Computed values

orthorhombic Ba$_{2}$PO$_{3}$N in Pnma, #62; HSE; calculated electronic band gap: 4.9 eV
monoclinic CsC$_{4}$O$_{3}$N$_{2}$H$_{4}$Br in P2$_{1}$/c, #14; r²SCAN; calculated electronic band gap: 3.5 eV
monoclinic CuCaAs$_{2}$O$_{7}$ in P2$_{1}$/c, #14; r²SCAN; calculated electronic band gap: 1.8 eV
WZ InAs; G0W0 with spin-orbit coupling; calculated electronic band gap: 0.5 eV [measured: InAs (wurtzite, P63mc): band gap = 0.48 eV (nanostructure, 10 K, polarized photocurrent spectroscopy)]